First-principles data

MnPd2In in Fm-3m was studied in SOGGA, where its calculated bandgap equals 0.00 eV. trigonal SrGa<sub>2</sub>Si<sub>2</sub> in P-3m1 was studied in PBEsol, where its calculated bandgap equals 0.00 eV. Within mBEEF, orthorhombic ZrSiC<sub>2</sub> in Pmn2<sub>1</sub> (with the lattice vectors of TiSiC<sub>2</sub>) is found to have a calculated bandgap of 0.75 eV. trigonal Sn<sub>2</sub>P<sub>2</sub>Te<sub>5</sub> in P-3m1 (with the lattice vectors of Ge<sub>2</sub>P<sub>2</sub>Te<sub>5</sub>) was studied in r²SCAN+rVV10+SOC, where its calculated bandgap equals 0.00 eV. Within HSE12s, Ca2PdNiZn in Imm2 (+1.5% biaxial strain in the (001) plane) is found to have a calculated bandgap of 0.00 eV. cubic TiCrNiAl in F-43m (uniaxially strained by -1.2% along [001]) was studied in PBEsol+DMFT, where its calculated bandgap equals 0.00 eV. Within rev-vdW-DF2, tetragonal MoGeSi in I4mm is found to have a calculated bandgap of 0.00 eV. Within WC, tetragonal ordered Mg<sub>0.5</sub>Cd<sub>0.5</sub>GeP<sub>2</sub> in I-4 (with the lattice vectors of MgCdSi<sub>2</sub>P<sub>4</sub>) is found to have a calculated bandgap of 1.32 eV. triclinic NiC<sub>2</sub>N<sub>2</sub>S<sub>2</sub> in P-1 was studied in HSE06, where its calculated bandgap equals 2.93 eV. In experiments on NiC2N2S2 (C2/m), the band gap is 2.5 eV (powder, diffuse reflectance). monoclinic LiCuIn<sub>2</sub>Te<sub>3</sub>Se in Cm was studied in PBEsol, where its calculated bandgap equals 0.23 eV. Within LDA, trigonal TaTiMoS<sub>6</sub> in P3m1 is found to have a calculated bandgap of 0.00 eV. Ti2Ni3 in C2/m (on the lattice of Ti2Pt3) was studied in HSE06, where its calculated bandgap equals 0.00 eV. Within HSE06, rhombohedral GaAl<sub>3</sub>BAs<sub>5</sub> in R3m is found to have a calculated bandgap of 0.88 eV. ZrSi2Ge in I4/mmm (on the lattice of ZrGa2Ge) was studied in r²SCAN+rVV10, where its calculated bandgap equals 0.00 eV. Within HSE06, tetragonal platinum monosulfide in P4<sub>2</sub>/m (uniaxially strained by -1.5% along [110]) is found to have a calculated bandgap of 1.20 eV. Experiment gives PtS (tetragonal, B17, P42/mmc) a band gap of 0.64 eV (polycrystal, thermal gap, p-type). Within PBEsol, rhombohedral ordered In<sub>0.2</sub>Ga<sub>0.2</sub>Al<sub>0.6</sub>N in R3m ((0001) biaxial strain, ε = +1.5%) is found to have a calculated bandgap of 1.30 eV.